At the r²SCAN level, CdHgC4N4Se3S (P1, No. 1) shows an average volume per atom of 22.4 A^3/atom.
According to LAK, niobium monoxide (Pm-3m, No. 221) has an average volume per atom of 12.9 A^3/atom. Experimentally, it has a volume of 12.44 Å³/atom (diffraction).
According to PBEsol+D3(BJ), NaBaSF (P4/nmm, No. 129) (+1.2% uniaxial strain parallel to [001]) has an average volume per atom of 21.4 A^3/atom.
At the LDA level, CaCu2SiS4 (I-42m) (+0.8% uniaxial strain along [100]) shows an average volume per atom of 18.7 A^3/atom.
According to r²SCAN, LuScTiCo3 (C2/m) (remark: doubtful) has an average volume per atom of 15.4 A^3/atom.
According to MACE-MPA-0 (machine-learned potential), indium antimonide-IV (Cmcm, No. 63) (remark: doubtful: it relaxed to a cell whose proportions differ from the given one's by over 8%) has an average volume per atom of 29.4 A^3/atom. Measurements on InSb (F-43m) find a volume of 33.98 Å³/atom (diffraction).
According to r²SCAN, silicon diselenide (I-42d, No. 122) (under biaxial strain of +3.6% in the (001) plane) has an average volume per atom of 27.3 A^3/atom. In experiments on unstrained SiSe2 (Ibam), the volume is 28.25 Å³/atom (diffraction).
According to SCAN, K2Ca2SbBi (P4mm, No. 99) has an average volume per atom of 39.7 A^3/atom.
According to r²SCAN+rVV10, Mg4SnSe2Te3 (R3m) (-1% biaxial strain in the (0001) plane) has an average volume per atom of 24.6 A^3/atom.
At the PET-OMAD-S (machine-learned potential) level, CsZnInBr5Cl (P1, No. 1) shows an average volume per atom of 35.2 A^3/atom.
According to HSE06, VAlO3 (R-3, No. 148) has an average volume per atom of 9.3 A^3/atom.
According to PBEsol, Ti3Mn (Immm, No. 71) (pressure: 3 GPa) has an average volume per atom of 14.4 A^3/atom.